Simulation summary

When thortveitite-type magnesium diarsenate is calculated with r²SCAN, the calculated lowest direct bandgap is 3.913 eV. When Ag₂H₆SeSO₁₀ in P1, #1 is calculated with vdW-DF-C09, the calculated lowest direct bandgap is 1.689 eV. We ran PBE0@PBE on Cs2Pb2Br3I3 in Cmmm (-0.75% biaxial strain in the (010) plane) and found that its calculated lowest direct bandgap is 2.386 eV. When Cs2Pb2Br3I3 (alloy, Pnma) is measured, the band gap is 2.17 eV (film, 295 K, optical absorption). We ran HSE06@PBE on In2O3 in R-3 and found that its calculated lowest direct bandgap is 2.663 eV. When In2O3 (cubic, Ia-3) is measured, the band gap is 2.8 eV (direct). We ran HSE06@PBE on ordered Ge₀.₁₂₅Si₀.₈₇₅C in P3m1, #156 (+1.5% uniaxial strain along [0001]) and found that its calculated lowest direct bandgap is 4.351 eV. We ran HSE06@PBE on ordered Cd₀.₅Mg₀.₃₇₅Zn₀.₁₂₅Te in I4̄m2, #119 and found that its calculated lowest direct bandgap is 2.022 eV. We ran mBJ on ScInO₃ in R3c, #161 (+2.4% biaxial strain in the (0001) plane) and found that its calculated lowest direct bandgap is 4.561 eV. When spinel ZnIn2O4 in Fd-3m is calculated with HSEsol, the calculated lowest direct bandgap is 2.636 eV. We ran DFT-LDA on PbSnO₂ in P4mm, #99 and found that its calculated lowest direct bandgap is 1.830 eV. We ran GGA-PBE on rock-salt rubidium bromide in Fm3̄m, #225 (+2% biaxial strain in the (001) plane, other dimensions held) and found that its calculated lowest direct bandgap is 4.263 eV. As measured, unstrained RbBr (NaCl structure, Fm-3m) has a band gap of 7.2 eV. We ran HSE06@PBE on scheelite-type NaO4I in I41/a (+1.5% biaxial strain in the (001) plane) and found that its calculated lowest direct bandgap is 3.974 eV. We ran GW (G₀W₀@PBEsol) on wurtzite AlAs in P63mc (on the lattice of GaAs) and found that its calculated lowest direct bandgap is 2.607 eV. As measured, unstrained AlAs (zinc blende, F-43m) has a smallest direct gap of 3.03 eV (300 K). We ran GW (G₀W₀@PBE) on tetragonal germanium oxide (at 3 GPa) and found that its calculated lowest direct bandgap is 3.841 eV. Experiment gives GeO2 (rutile, P42/mnm) at ambient pressure an optical gap of 5.35 eV (direct-allowed transition). When a sheet of In4Te2SeS (+1.5% uniaxial strain along a shortest lattice vector) is calculated with r²SCAN+rVV10, the calculated lowest direct bandgap is 1.306 eV. When vacancy-ordered double perovskite cesium hexachlorotellurate(IV) (at 2 GPa) is calculated with DFT-LDA, the calculated lowest direct bandgap is 2.584 eV. We ran rev-vdW-DF2 on aluminium nitride in P6̄m2, #187 and found that its calculated lowest direct bandgap is 1.798 eV. Measurements on AlN (F-43m) find a smallest direct gap of 5.93 eV (film, spectroscopic ellipsometry). We ran GFN1-xTB (tight binding) on ordered W₀.₅Mo₀.₅Se₂ in Pmma, #51 (+1% biaxial strain in the (001) plane, other dimensions held) and found that its calculated lowest direct bandgap is 1.437 eV. Experimentally, unstrained W0.5Mo0.5Se2 (alloy, P63/mmc) has a smallest direct gap of 1.6 eV (80 K, reflectance). We ran HSE06@PBE on ordered Mg₀.₅Cd₀.₅S₀.₅Se₀.₅ in Pmm2, #25 (+1% uniaxial strain along [010]) and found that its calculated lowest direct bandgap is 2.542 eV. We ran GW (G₀W₀@PBEsol) on 4H-carborundum and found that its calculated lowest direct bandgap is 4.267 eV. Experiment gives SiC (3C, F-43m) a smallest direct gap of 5.8 eV (X5v-X1c critical point transition, assigned with band calculation, reflectivity). We ran optB86b-vdW+U on MnAl2O4 spinel in Fd-3m and found that its calculated lowest direct bandgap is 3.475 eV. We ran WC on Ba₂LaNbO₆ in C2/m, #12 and found that its calculated lowest direct bandgap is 3.273 eV. When ordered In₀.₅Al₁.₅O₃ in Cm, #8 (-0.75% biaxial strain in the (100) plane) is calculated with WC, the calculated lowest direct bandgap is 3.398 eV. We ran rev-vdW-DF2 on ordered In₁.₅Al₀.₅BN₃ in Amm2, #38 (on the lattice of Ga3AlB2N6) and found that its calculated lowest direct bandgap is 0.382 eV. We ran mBJ on Sn3STe2 in P-3m1 (remark: doubtful: the gap is so narrow that the bands may be crossed or inverted) and found that its calculated lowest direct bandgap is 0.052 eV. When an isolated sheet of PdPtSe₂S₂ is calculated with HSE06@PBE, the calculated lowest direct bandgap is 2.301 eV. When wurtzite zinc monoselenide in P6₃mc, #186 is calculated with HSE06@PBE, the calculated lowest direct bandgap is 2.433 eV. In the lab, it shows a band gap of 2.8 eV (wurtzite, 300 K, direct). When Zn₃SeTe₂ in P3m1, #156 is calculated with rSCAN, the calculated lowest direct bandgap is 1.096 eV. We ran GGA-PBEsol on AlGa₂N₃ in Cc, #9 (-1.5% uniaxial strain along [100], other dimensions held) and found that its calculated lowest direct bandgap is 2.503 eV. Experiment gives AlGa2N3 (alloy, P63mc) a band gap of 4.09 eV (film, photoluminescence peak). We ran PW91 on wurtzite aluminum monophosphide and found that its calculated lowest direct bandgap is 2.362 eV. Experiment gives AlP (F-43m) a smallest direct gap of 3.56 eV (300 K). When LaBiGa₂O₆ in P4/mmm, #123 (at 6 GPa) is calculated with mBJ, the calculated lowest direct bandgap is 3.481 eV. We ran HSE06@PBE on Mo2Se3Te in P3m1 and found that its calculated lowest direct bandgap is 1.621 eV. Experimentally, Mo2Se3Te (alloy, P63/mmc) has an optical gap of 1.42 eV (1 layer, photoluminescence peak). We ran r²SCAN+SOC on 1T-hafnium(IV) selenide (at 2 GPa) (remark: doubtful: the gap is so narrow that the bands may be crossed or inverted) and found that its calculated lowest direct bandgap is 1.249 eV. As measured, HfSe2 (1T, P-3m1) at ambient pressure has a smallest direct gap of 2.02 eV (reflectivity).